{"formula": "double perovskite Ba2MgWO6", "sg": "Fm-3m", "xc": "PBE+D3", "remark": "the highest of several", "LO phonon at Γ [cm⁻¹]": 692}
{"formula": "anatase TiO2", "sg": "I41/amd", "experimental value": "volume = 11.17 Å³/atom (diffraction)", "xc": "r2SCAN", "volume [Å³ per atom]": 11}
{"formula": "KV2O4(IO3)3", "sg": "Ima2", "experimental value": "a = 14.136, b = 10.201, c = 8.064 Å (293 K, diffraction, on the paper's own axes)", "xc": "PBE0", "lattice constant a [Å]": 13.723, "lattice constant b [Å]": 10.453, "lattice constant c [Å]": 8.216}
{"formula": "Eu2ZnGe2OS6", "sg": "P-421m", "xc": "r2SCAN0", "net magnetic moment [μB per atom]": 1.2}
{"formula": "beta-K3AlF6", "sg": "I4/m", "xc": "r2SCAN+rVV10", "cohesive energy [eV per atom]": 4.66}
{"formula": "zircon-type YPO4", "xc": "r2SCAN", "remark": "the highest polar mode's", "TO phonon at Γ [cm⁻¹]": 1055}
{"formula": "KFeO2", "sg": "Pbca", "experimental value": "a = 5.6, b = 11.26, c = 15.941 Å (320 K, neutron powder diffraction, on the paper's own axes)", "xc": "revPBE", "lattice constant a [Å]": 5.764, "lattice constant b [Å]": 11.525, "lattice constant c [Å]": 16.131}
{"formula": "CaMn2O4", "sg": "Pbcm", "xc": "revPBE", "longitudinal speed of sound [km/s]": 5.41, "transverse speed of sound [km/s]": 3.41, "Debye temperature [K]": 474}
{"formula": "MgCu2", "sg": "Fd-3m", "experimental value": "formation enthalpy = -38.09 kJ/mol (calorimetry)", "xc": "RPBE", "formation energy [eV per atom]": -0.1}
{"formula": "Sr-åkermanite (Sr2MgSi2O7)", "sg": "P-421m", "experimental value": "a = 8.011, c = 5.164 Å (295 K, powder XRD)", "xc": "HSE06", "lattice constant a [Å]": 8.020, "lattice constant c [Å]": 5.175}
{"formula": "α-quartz-type GaAsO4", "sg": "P3121", "experimental value": "volume = 13.61 Å³/atom (173 K, diffraction)", "xc": "PBE", "volume [Å³ per atom]": 15}
{"formula": "wurtzite MgTe", "experimental value": "formation enthalpy = -208 kJ/mol (wurtzite (B4), 298 K)", "xc": "r2SCAN", "formation energy [eV per atom]": -1.1}
{"formula": "Cr2(SO4)3", "sg": "R-3", "experimental value": "volume = 12.30 Å³/atom (diffraction)", "xc": "r2SCAN+D3", "remark": "D3 may have made this false", "volume [Å³ per atom]": 13}
{"formula": "scheelite-type BaMoO4", "sg": "I41/a", "xc": "r2SCAN", "isotropic shear modulus [GPa]": 25.7, "isotropic Young's modulus [GPa]": 67.9, "isotropic Poisson's ratio": 0.321, "elastic constant C11 [GPa]": 97.7, "elastic constant C12 [GPa]": 56.3, "elastic constant C13 [GPa]": 45.0}
{"formula": "Pd", "sg": "Fm-3m", "experimental value": "C44 = 72 GPa (cubic, single crystal, 298 K, adiabatic)", "xc": "revPBE", "elastic constant C33 [GPa]": 180, "elastic constant C44 [GPa]": 68.1, "elastic constant C66 [GPa]": 68.1}
{"formula": "Pd3Pb", "sg": "Pm-3m", "experimental value": "a = 4.022 Å (ordered Cu3Au type)", "xc": "vdW-DF-cx", "lattice constant a [Å]": 4.048}